Calculated properties

| compound | symmetry | method | result | experiment |
|---|---|---|---|---|
| A15 Mo3Ge | Pm-3n | r2SCAN | net spin moment 0.00 μB/atom | - |
| Te2Br | Imm2, No. 44 | r²SCAN+rVV10 | formation energy per atom -0.12 eV atom⁻¹ | Te2Br (phase not stated): formation enthalpy = -48.22 kJ/mol (298.15 K, e.m.f.) |
| K4CO5 | P-1, No. 2 | r2SCAN | formation energy per atom -1.58 eV atom⁻¹ | - |
| ThMnBr6 | R3, No. 146 | r²SCAN+U+rVV10 | formation energy per atom -1.67 eV atom⁻¹ | - |
| ZnLi4F6 | P-31m, No. 162 | r2SCAN | mean atomic volume 9.1 Å^3/atom | - |
| AlFe3C | R-3m, No. 166 | r2SCAN | formation energy per atom -0.03 eV atom⁻¹ | - |
| AgTaO3 | Pnma | HSE06 | mean atomic volume 12.2 Å^3/atom | AgTaO3 (R3c): volume = 12.10 Å³/atom (diffraction) |
| NiF3 | P312, No. 149 | r2SCAN | computed Eg (direct) 0.95 eV | - |
| CuBaSeF | P4/nmm, No. 129 | r2SCAN | D_calc 6.07 g/cc; decomposition energy (negative if stable) -26 meV/atom; energy of cohesion 4.59 eV atom⁻¹ | - |
| Sc2SbS3I3 | P21/m | r²SCAN+D4 | formation energy per atom -1.35 eV atom⁻¹ | - |
| spinel Sc2ZnS4 | - | r2SCAN | ε_elec from r2SCAN 6.80 | - |
| NbK3H6 | P2_1/c, No. 14 | r2SCAN | D_calc 2.06 g/cc; decomposition energy (negative if stable) 133 meV/atom; energy of cohesion 2.45 eV atom⁻¹ | - |